Ta2Al3C4 (space group P6_3/mmc)
functional: DFT (PBEsol)
single-crystal elastic constant C33: 351.7 GPa
single-crystal elastic constant C44: 176.8 GPa
νH: 0.220
longitudinal acoustic velocity (polycrystalline average): 7.259 km/s
vt (polycrystal): 4.350 km/s
Debye characteristic temperature from elastic data: 643.2 K

NaNbO3 (space group R3c)
functional: r2SCAN meta-GGA
single-crystal elastic constant C33: 199.7 GPa
single-crystal elastic constant C44: 40.80 GPa
νH: 0.307
longitudinal acoustic velocity (polycrystalline average): 6.446 km/s
vt (polycrystal): 3.401 km/s
Debye characteristic temperature from elastic data: 494.9 K

Be (space group P6_3/mmc)
functional: DFT (PBEsol)
single-crystal elastic constant C33: 382.5 GPa
single-crystal elastic constant C44: 168.2 GPa
directionally averaged bare plasma frequency: 5.747 eV
intraband plasma frequency ωp (E ∥ ab): 6.116 eV
c-axis Drude plasma frequency: 4.928 eV
direction-averaged ρλ: 18.74 10⁻¹⁶ Ω m²
experiment: C33 = 356.7 GPa (single crystal, 300 K), C44 = 154.9 GPa (hcp, single crystal, 298 K, adiabatic)

HgMgSeTe (space group R3m)
functional: DFT-LDA
single-crystal elastic constant C33: 64.52 GPa
single-crystal elastic constant C44: 11.37 GPa
νH: 0.357
longitudinal acoustic velocity (polycrystalline average): 3.257 km/s
vt (polycrystal): 1.538 km/s
Debye characteristic temperature from elastic data: 165.7 K